| crystal | symmetry | system | functional | remark | result | observed |
|---|---|---|---|---|---|---|
| ordered In0.75Ga0.25Se0.75S0.25 | R3m | external pressure of 1 GPa | HSE06+D3(BJ) | without LO-TO splitting | highest zone-center phonon 292 cm⁻¹ | - |
| ordered Cd0.5Zn0.5Te0.25S0.75 | Cm | - | r2SCAN | - | volume 24 Å³ per atom | - |
| ordered ScSi0.5Ge0.5Te3 | R3 | - | rVV10 | - | electron effective mass 0.75 electron masses | - |
| MgSO4 | I-4 | - | revTPSS | - | calculated band gap 6.0 eV | - |
| ZrPdNiGa | F-43m | - | mBEEF | - | density of states within about 0.2 eV of the Fermi level 0.690 states/eV per atom; mean Fermi velocity 3.836 10⁵ m/s | - |
| ZrVRu2 | P4/mmm | - | r2SCAN | without LO-TO splitting | highest zone-center phonon 255 cm⁻¹ | - |
| In2Ga6Se7S | P3m1 | +0.5% biaxial strain in the (0001) plane | r2SCAN+D3(BJ) | - | lattice constant a 3.812 Å; lattice constant c 32.49 Å; density 5.006 g/cm³; mean distance to the nearest neighbour 2.488 Å; shortest distance from In to its first shell of neighbours 2.596 Å; longest distance from In to its first shell of neighbours 2.609 Å | - |
| Pb2SnNbO6 | R3m | - | SevenNet-l3i5 (machine-learned potential) | - | volume 16 Å³ per atom | - |
| BaScGeF | P4/nmm | (110) biaxial strain, ε = +1% | r2SCAN | - | lowest optical phonon at the zone centre (negative if imaginary) 48.03 cm⁻¹ | - |
| ordered Cs0.5Rb0.5YSe2 | P-6m2 | - | r2SCANh | - | calculated smallest direct gap 3.672 eV | - |
| NaICl6 | R-3 | - | PBEsol | - | calculated smallest direct gap 2.518 eV | - |
| LaAlS2 | P21/m | - | r2SCAN | - | mean electronic relative permittivity 10.81; long-wavelength refractive index (mean over directions) 3.288 | - |
| Mg2Sn2GeO8 | C2 | - | PBEsol | - | volume 12 Å³ per atom | - |
| ordered Cd0.4Hg0.2Zn0.4Se | R3m | in the unit cell of Cd2HgZn2S5 | DD-r2SCANH | - | calculated smallest direct gap 1.619 eV | - |
| TiNiCuIn | F-43m | - | SCAN+rVV10 | - | formation energy -0.3 eV per atom | - |
| TiSi2C3 | P3m1 | on the lattice of TaSi2C3 | evGW0@r2SCAN | - | calculated smallest direct gap 1.987 eV | - |
| Cs2PbCl2At2 | I4/mmm | -1% strain applied along the [110] axis | PBEsol | - | static dielectric constant 11 | - |
| ruthenium | Fm-3m | - | LAK | - | volume 14 Å³ per atom | Ru (P63/mmc): volume = 13.55 Å³/atom (diffraction) |
| Pb2Ge3C | Imm2 | - | r2SCAN | - | density of states within about 0.2 eV of the Fermi level 0.338 states/eV per atom | - |
| Ni6In5Sn | R32 | - | HSE06 | - | calculated band gap 0.0 eV | - |
| Sc2H2IBr3 | P3m1 | - | HSE06+D3 | - | calculated band gap 3.1 eV | - |
| YNi4Sn | Cmmm | - | HSE06 | - | volume 15 Å³ per atom | - |
| TaAgAl | P4/nmm | - | BLYP | - | density of states within about 0.2 eV of the Fermi level 0.495 states/eV per atom | - |
| Ni3FeAl4 | P4/mmm | - | HSE12s | - | bulk modulus 178 GPa | - |